Computed values

- manganese(III) hydroxide (Mn(OH)3) (Cc): r2SCAN+rVV10 largest atomic moment 3.37 μB, magnetisation 0.87 T, size of the spin polarisation at Fermi level 100 %, lead of parallel spins over the best other order 28 meV per magnetic atom
- CrTiNb2O8 (Imm2): r2SCAN+rVV10 largest atomic moment 2.44 μB, magnetisation 0.00 T, lead of parallel spins over the best other order -8.6 meV per magnetic atom
- NiGaF6 (R-3): r2SCAN+U largest atomic moment 2.25 μB, magnetisation 0.00 T, lead of parallel spins over the best other order -4 meV per magnetic atom
- GdTaO4 (P2/c): r2SCAN largest atomic moment 6.87 μB, magnetisation 0.00 T, lead of parallel spins over the best other order -1 meV per magnetic atom [experiment: GdTaO4 (C2/c): saturation moment per atom 1.147 μB (powder, saturating magnetisation at 2 K and 9 T)]
- PrFe2Si2 (I4/mmm): r2SCAN (remark: 4f moments left out) largest atomic moment 2.68 μB, magnetisation 0.71 T, size of the spin polarisation at Fermi level 6 %, lead of parallel spins over the best other order 18 meV per magnetic atom
- Cs2NiFeO4 (C2): r2SCAN+U largest atomic moment 3.62 μB, magnetisation 0.00 T, lead of parallel spins over the best other order -351 meV per magnetic atom
- Ca2Fe5O10 (C2/m): r2SCAN+U+rVV10 (remark: the magnetic order is undecided) largest atomic moment 3.97 μB, magnetisation 0.00 T, lead of parallel spins over the best other order -17 meV per magnetic atom
- NaPrMn2O6 (Cmmm): r2SCAN (remark: 4f moments left out) largest atomic moment 2.37 μB, magnetisation 0.00 T, lead of parallel spins over the best other order -99 meV per magnetic atom
- La3CuZn2Sn3 (P-62m): r2SCAN largest atomic moment 0.09 μB, magnetisation 0.04 T, size of the spin polarisation at Fermi level 16 %, lead of parallel spins over the best other order 0.6 meV per magnetic atom
- rhenium tetrafluoride (ReF4) (Cmce): r2SCAN largest atomic moment 1.32 μB, magnetisation 0.00 T, lead of parallel spins over the best other order -61 meV per magnetic atom
- Y4Co2Cu3 (P2/m): r2SCAN largest atomic moment 1.25 μB, magnetisation 0.00 T, size of the spin polarisation at Fermi level 0.0 %, lead of parallel spins over the best other order -7 meV per magnetic atom
- KMnCrF6 (F-43m): PBE largest atomic moment 4.11 μB, magnetisation 0.70 T, lead of parallel spins over the best other order 14.4 meV per magnetic atom